Calculated properties

CaPd3In2 [P63/mmc]
functional: DFT (r2SCAN)
volume: 19.4 Å³/atom

β-Na2ThF6
functional: DFT (r2SCAN)
volume: 13.1 Å³/atom

ordered Mg0.2Hg0.8Te [P3m1]
functional: r2SCAN+rVV10
volume: 34.5 Å³/atom

GeV4Te4S4 [F-43m]
functional: DFT (r2SCAN)
volume: 24.0 Å³/atom

Sr2(O2)F2 [C2/m]
functional: DFT (r2SCAN)
volume: 15.5 Å³/atom

Ca4Hf4O11 [Pm]
functional: DFT (r2SCAN)
volume: 13.4 Å³/atom

AgNiPd2O6 [C2/m]
functional: r2SCAN+U
volume: 13.2 Å³/atom

Mg2Ta2VO8 [C2/c]
functional: r2SCAN+U
volume: 11.2 Å³/atom

PbV2O6 [C2/m]
functional: r2SCAN+rVV10
volume: 13.7 Å³/atom

Ta(NH3)3F5 [P21/c]
functional: r2SCAN+rVV10
volume: 8.1 Å³/atom

YbZnSn [P63mc]
functional: DFT (r2SCAN)
volume: 22.8 Å³/atom
experiment: volume 23.32 Å³/atom (diffraction)

BaFeF6 [R-3m]
functional: r2SCAN+U
volume: 14.0 Å³/atom

PdSO4 [C2/c]
functional: DFT (r2SCAN)
volume: 14.2 Å³/atom

BaAg2O2 [I41/amd]
functional: DFT (r2SCAN)
volume: 18.5 Å³/atom

K2Mn3Cl8 [C2/m]
functional: r2SCAN+U+rVV10
volume: 26.7 Å³/atom

ordered W0.5Mo0.5SeS [P-3m1]
functional: r2SCAN+rVV10
volume: 19.3 Å³/atom

MgCd2Se2S [Cmc21]
functional: r2SCAN+rVV10
volume: 26.3 Å³/atom

Sr5Sn2As6 [Pbam]
functional: r2SCAN+rVV10
volume: 28.8 Å³/atom
experiment: volume 28.80 Å³/atom (150 K, diffraction)

Rb2CoS2 [Ibam]
functional: r2SCAN+rVV10
volume: 27.6 Å³/atom

Mg6GeO8 [Fm-3m]
functional: DFT (r2SCAN)
volume: 9.8 Å³/atom

GaTaO4 [C2/m]
functional: DFT (r2SCAN)
volume: 12.5 Å³/atom

Ba2YWO6 [C2/m]
functional: r2SCAN+U
volume: 14.9 Å³/atom

ZnF3 [R-3c]
functional: DFT (r2SCAN)
volume: 11.9 Å³/atom

CsAg5Te3 [P42/mnm]
functional: r2SCAN+rVV10
volume: 27.0 Å³/atom
experiment: volume 27.51 Å³/atom (diffraction)

Ba2Sr(PO4)2 [R-3m]
functional: DFT (r2SCAN)
volume: 14.2 Å³/atom

Cs3Sr2PaS6 [C2/m]
functional: r2SCAN+rVV10
volume: 31.4 Å³/atom

GaOF [P41212]
functional: DFT (r2SCAN)
volume: 11.2 Å³/atom

Cr2TiS4 [C2/m]
functional: DFT (r2SCAN)
volume: 17.5 Å³/atom

γ-Li3PS4
functional: DFT (r2SCAN)
volume: 19.7 Å³/atom

Cs2AgNbS4 [Fddd]
functional: r2SCAN+rVV10
volume: 31.7 Å³/atom
experiment: volume 32.21 Å³/atom (diffraction)

Sr2ErMoO6 [P21/c]
functional: r2SCAN+U
volume: 13.7 Å³/atom

Sr2CaMoO6 [Fm-3m]
functional: DFT (r2SCAN)
volume: 14.0 Å³/atom
experiment: Sr2CaMoO6 (P21/c): volume 13.79 Å³/atom (diffraction)